With PET-OMAD-S (machine-learned potential), we obtain for pyrite-type SnO2 (space group Pa-3) an atomic volume of 11 Å3/atom. In the lab, SnO2 (P42/mnm) shows a volume of 11.91 Å³/atom (diffraction).

Calculations on AlGeZr$_{4}$ (space group I422, no. 97) with r2SCAN+SOC yield an enthalpy of formation of -0.6 eV atom⁻¹.

Calculations on NiAs-type magnesium telluride (+1.5% shear strain between [1-100] and [11-20]) with PBEsol (remark: without LO-TO splitting) yield a highest Γ-point phonon frequency of 306 cm⁻¹.

Calculations on CsS$_{2}$Y (space group R-3m, no. 166) with vdW-DF2 yield an enthalpy of formation of -2.3 eV atom⁻¹.

Calculations on barium antimonate (space group P4/mmm, no. 123) (-2% biaxial strain in the (001) plane) with revTPSS yield a near-Fermi-level density of states (DOS, window half-width ≈ 0.2 eV) of 0.184 states/eV per atom.

With r²SCAN, we obtain for Be$_{3}$HgSTe$_{3}$ (space group Amm2, no. 38) a calculated E$_{gap}$ of 1.0 eV.

Calculations on calcium thioaluminate (space group Cccm, no. 66) with PET-OMAD-S (machine-learned potential) yield an enthalpy of formation of -1.4 eV atom⁻¹.

Calculations on AlAu$_{2}$MgZn (space group P3m1, no. 156) with r²SCAN yield a basal-plane resistivity due to electron-phonon scattering at room temperature of 7.940 μΩ·cm, a c-axis electron-phonon resistivity at room temperature of 8.930 μΩ·cm, a dimensionless electron–phonon coupling λ$_{el}$-ph of 0.282 and an electron mean free path at room temperature of 18.48 nm.